First-principles data

Task: estimate the r²SCAN+SOC result for tetragonal In3PtBa in P4/nmm, #129.
Answer: calculated energy band gap 0.00 eV

Q: What does AM05 give for neutral Rh on the As site in tetragonal Ni2Rh2AsP in P4mm, #99 (24-atom host supercell) (remark: doubtful: the average over energy may be far from the value at the Fermi level itself, and can even change the other way)?
A: The DOS within ~0.4 eV of EF is 0.717 states/eV per atom.

Task: estimate the r²SCAN+D3(BJ)-ATM result for the (10-11) facet of hexagonal Zn6Mg6Ca in P6/mmm, #191 (8.4 Å thick film).
Answer: surface energy 1.05 J m⁻²

Q: What does optPBE-vdW give for the (100) facet of orthorhombic VNb2ZrN4 in Imm2, #44 (7.4 Å thick film)?
A: The electron work function is 3.99 eV.

Q: What does DFT-r2SCAN give for the (100) surface of V7Cr in I4/mmm (10.4 Å film)?
A: The mean distance to the closest neighbouring atom is 2.475 Å, the slab thickness between the outermost nuclei is 8.251 Å and the shortest interatomic distance d_min is 2.405 Å.

Task: estimate the SevenNet-l3i5 (machine-learned potential) result for rhombohedral KCsO8Br2 in R-3m, #166.
Answer: polycrystalline shear modulus in the Voigt-Reuss-Hill approximation 3.39 GPa, Hill-averaged Young's modulus 9.33 GPa, elastic stiffness c11 19.65 GPa, elastic stiffness c12 9.52 GPa, elastic stiffness c13 9.85 GPa and elastic stiffness c33 15.68 GPa

Task: estimate the BEEF-vdW result for the (10-11) facet of rhombohedral V6Ta7 in R-3m, #166 (12.9 Å thick film).
Answer: electron work function 4.23 eV

Q: What does DFT-r2SCAN give for tetragonal Bi2SnIn9 in P4/mmm, #123?
A: The a is 4.749 Å and the lattice parameter c is 14.81 Å.

Task: estimate the DFT-HSE06 result for orthorhombic Ni4Co4FeMn in Pmm2, #25 (remark: doubtful: it relaxed to a cell whose proportions differ from the given one's by over 8%).
Answer: DOS within ~0.4 eV of EF 0.326 states/eV per atom, near-EF spin polarization -31.53 %, max. atomic spin moment ms 3.926 μ_B and energy of mixing ΔE_mix (reference states: MnFe5Ni4 and MnCo5Ni4, both in space group Pmmm) 33.67 meV per atom

Task: estimate the DFT-PBEsol result for Pt substituting for Si in Zn2SiO4 in I-42d (1 in 4).
Answer: calculated highest occupied to lowest unoccupied eigenvalue gap 0.516 eV

Task: estimate the DFT-HSE06 result for monoclinic copper germanium telluride in Cm, #8.
Answer: DOS within ~0.4 eV of EF 0.092 states/eV per atom

Task: estimate the DFT-PBEsol result for a neutral N interstitial in Ta2VPd9 in P4/mmm (24-atom cell) (remark: not the ground state).
Answer: DOS within ~0.4 eV of EF 0.683 states/eV per atom, near-EF spin polarization 33.18 %, M_tot per cell 3.831 μ_B and max. atomic spin moment ms 1.291 μ_B

Q: What does GW (G0W0 from HSE06) give for KSr2BiO5 in Immm?
A: The calculated energy band gap is 3.82 eV.

Task: estimate the r²SCAN+rVV10 result for a neutral Co interstitial in rock-salt InN in Fm-3m (32-atom cell) (remark: doubtful: the moment doesn't fit the electron count, so bands are partly filled on this k-mesh).
Answer: M_tot per cell 1.188 μ_B and max. atomic spin moment ms 1.034 μ_B

Task: estimate the DFT-PBEsol result for a neutral vacant Sc site in monoclinic Bi3ScO6 in P21/c, #14 (40-atom supercell, elemental reference states).
Answer: E_form 10.14 eV

Task: estimate the r²SCAN+D3(BJ) result for α-V2O5 in Pmmn.
Answer: direction-averaged hole mass mh (harmonic mean) 2.496 m0

Task: estimate the GAM result for neutral Cu in an interstitial position in tetragonal Ga5InP6 in P-4m2, #115 (24-atom supercell, elemental reference states) (remark: doubtful: it includes the strain energy of another functional's geometry).
Answer: E_form 2.45 eV

Task: estimate the SOGGA11 result for Ni6SnGeSe8 in Imm2.
Answer: DOS within ~0.4 eV of EF 0.867 states/eV per atom

Task: estimate the LDA (VWN) result for the (100) facet of tetragonal CoRhSrSi2 in I-4m2, #119 (6.0 Å thick film) (remark: doubtful).
Answer: DOS within ~0.2 eV of EF 0.617 states/eV per atom

Task: estimate the HLE17 result for the (11-20) facet of trigonal PtRbCsC2 in P3m1, #156 (5.5 Å thick film).
Answer: valence band maximum below the vacuum level 1.85 eV

Q: What does DFT-PBEsol give for the (10-10) facet of trigonal Al2GaP3 in P31m, #157 (11.6 Å thick film)?
A: The surface energy is 0.84 J m⁻².

Q: What does DFT-PBEsol give for the (110) surface of La2CrGa6 in Fm-3m (6.3 Å film) (remark: not the ground state)?
A: The surface energy is 1.36 J m⁻².

Q: What does DFT-r2SCAN give for the (010) facet of monoclinic Hf2Se3 in P21/m, #11 (5.5 Å thick film)?
A: The DOS within ~0.2 eV of EF is 0.342 states/eV per atom.

Q: What does DFT-PBEsol give for a Ga-for-Si substitution in tetragonal Mo2CeCSi2 in P4/mmm, #123 (substituted fraction x = 1/8)?
A: The DOS within ~0.4 eV of EF is 1.254 states/eV per atom.

Task: estimate the BEEF-vdW result for the (110) facet of tetragonal SnIn in I41/amd, #141 (6.9 Å thick film) (remark: doubtful: it includes the strain energy of another functional's geometry).
Answer: surface energy 0.30 J m⁻²

Q: What does DFT-HSE06 give for the neutral In self-interstitial in tetragonal indium(III) arsenide in P42/mnm, #136 (32-atom host supercell)?
A: The calculated largest gap near EF is 0.399 eV and the calculated highest occupied to lowest unoccupied eigenvalue gap is 0.000 eV.
In experiments on undoped InAs (zinc blende, F-43m), the band gap is 0.42 eV.

Task: estimate the DFT-PBEsol result for Mg3HfPd4 in P4/mmm.
Answer: average volume per atom 16.3 Å³ per atom

Q: What does DFT-PBEsol give for trigonal Ti2TaO6 in P-31m, #162?
A: The total magnetic moment per atom is 0.06 μ_B/atom.

Task: estimate the DFT-HSE06 result for Y substituting for Mg in wurtzite MgTe in P63mc (1 in 24).
Answer: M_tot per cell 1 μ_B

Task: estimate the DFT-HSE06 result for HfTi5Rh8In2 in P2/m (remark: doubtful: it includes the strain energy of another functional's geometry).
Answer: energy of mixing ΔE_mix (reference states: Hf3Rh4In and Ti3Rh4In, both in space group R-3m) 17.91 meV per atom

Q: What does DFT-HSE06 give for the (110) facet of orthorhombic GaZr2Y in Cmcm, #63 (8.3 Å thick film)?
A: The DOS within ~0.2 eV of EF is 0.733 states/eV per atom.

Task: estimate the DFT-r2SCAN result for a neutral vacant Sr site in tetragonal Sn2Ag6Sr in P4/mmm, #123 (36-atom host supercell).
Answer: mean radial shift ⟨Δr⟩ of the defect's first neighbours (negative if inward) -0.019 Å and largest atomic shift in the host crystal 0.060 Å